Simulation summary

GGA-PBEsol run on GaAl2P2N (P3m1) finished: mass density = 3.301 g/cm^3, mean distance to the closest neighbouring atom = 2.127 Å, unit-cell parameter a = 3.606 Å, c = 8.918 Å, N-site bond length averaged over the 4 nearest neighbours = 2.077 Å
r²SCAN run on Ag2TaNbO6 (R-3) finished: mass density = 8.025 g/cm^3, mean distance to the closest neighbouring atom = 2.078 Å, unit-cell parameter a = 5.519 Å, c = 13.78 Å, Ag-site bond length averaged over the 3 nearest neighbours = 2.430 Å
r2SCAN+rVV10 run on InBNP (Pmm2) finished: mass density = 3.998 g/cm^3, mean distance to the closest neighbouring atom = 1.876 Å, unit-cell parameter a = 3.004 Å, unit-cell parameter b = 5.802 Å, c = 8.131 Å, mean first-shell distance at the In site = 2.059 Å
GGA-PBEsol run on Ga2BAsSb2 (Imm2) finished: mass density = 5.702 g/cm^3, mean distance to the closest neighbouring atom = 2.326 Å, unit-cell parameter a = 3.958 Å, unit-cell parameter b = 12.06 Å, c = 5.721 Å, B-site bond length averaged over the 4 nearest neighbours = 2.265 Å
LDA run on HgTi3 (Pm-3m) finished: mass density = 8.689 g/cm^3, mean distance to the closest neighbouring atom = 2.854 Å, unit-cell parameter a = 4.037 Å, Ti-site bond length averaged over the 12 nearest neighbours = 2.854 Å; vs experimental value: a = 4.165 Å (Cu3Au type, high-temperature form)
GGA-PBE run on Mo3Fe3GaGe (Pm) finished: mass density = 8.897 g/cm^3, mean distance to the closest neighbouring atom = 2.598 Å, unit-cell parameter a = 5.354 Å, unit-cell parameter b = 4.398 Å, c = 5.417 Å, β (conventional cell) = 119.0 °
rev-vdW-DF2 run on SnMgS2 (P4mm) finished: mass density = 3.521 g/cm^3, mean distance to the closest neighbouring atom = 2.552 Å, unit-cell parameter a = 4.908 Å, c = 4.055 Å, S-site bond length averaged over the 4 nearest neighbours = 2.634 Å
r²SCAN run on Sr2NbRuO6 (I4/m) finished: mass density = 6.131 g/cm^3, mean distance to the closest neighbouring atom = 2.119 Å, unit-cell parameter a = 5.609 Å, c = 8.009 Å, Nb-site bond length averaged over the 6 nearest neighbours = 1.980 Å
GGA-PBE run on Cs4BiVCl12 (R-3m) finished: mass density = 3.260 g/cm^3, mean distance to the closest neighbouring atom = 2.753 Å, unit-cell parameter a = 7.617 Å, c = 37.01 Å, V-site bond length averaged over the 6 nearest neighbours = 2.303 Å
GGA-PBE run on chalcopyrite CuAlS2 (I-42d) finished: mass density = 3.419 g/cm^3, mean distance to the closest neighbouring atom = 2.291 Å, unit-cell parameter a = 5.336 Å, c = 10.55 Å, Al-site bond length averaged over the 4 nearest neighbours = 2.280 Å; vs experimental value: density = 3.47 g/cm³ (chalcopyrite), a = 5.323, c = 10.44 Å (chalcopyrite, 298 K)
GGA-PBEsol run on anduoite (ruthenium diarsenide) finished: mass density = 8.380 g/cm^3, mean distance to the closest neighbouring atom = 2.435 Å, unit-cell parameter a = 5.431 Å, unit-cell parameter b = 6.171 Å, c = 2.967 Å, Ru-site bond length averaged over the 6 nearest neighbours = 2.457 Å; vs experimental value: density = 8.25 g/cm³ (anduoite (marcasite type)), a = 5.428, b = 6.183, c = 2.969 Å (diffraction, on the paper's own axes)
GGA-PBE run on CaZn3Te4 (Amm2) finished: mass density = 4.454 g/cm^3, mean distance to the closest neighbouring atom = 2.718 Å, unit-cell parameter a = 4.493 Å, unit-cell parameter b = 10.96 Å, c = 11.30 Å, Te-site bond length averaged over the 4 nearest neighbours = 2.791 Å
GGA-PBE run on TiNiSi-type MnCoSi finished: mass density = 6.591 g/cm^3, mean distance to the closest neighbouring atom = 2.342 Å, unit-cell parameter a = 5.718 Å, unit-cell parameter b = 3.648 Å, c = 6.858 Å, Mn-site bond length averaged over the 16 nearest neighbours = 2.783 Å; vs experimental value: a = 5.857, b = 3.688, c = 6.856 Å (diffraction, on the paper's own axes)
GGA-PBEsol run on ZnHg3Te4 (Cm) finished: mass density = 7.416 g/cm^3, mean distance to the closest neighbouring atom = 2.732 Å, unit-cell parameter a = 16.80 Å, unit-cell parameter b = 4.521 Å, c = 7.834 Å, β (conventional cell) = 117.6 °
r²SCAN run on BaCaTiZrO6 (F-43m) finished: mass density = 5.177 g/cm^3, mean distance to the closest neighbouring atom = 2.154 Å, unit-cell parameter a = 8.089 Å, Ba-site bond length averaged over the 12 nearest neighbours = 2.860 Å
GGA-PBEsol run on vanadium disulfide (VS2) (Pbcn) finished: mass density = 4.044 g/cm^3, mean distance to the closest neighbouring atom = 2.239 Å, unit-cell parameter a = 5.154 Å, unit-cell parameter b = 6.621 Å, c = 5.539 Å, closest interatomic contact involving vanadium = 2.239 Å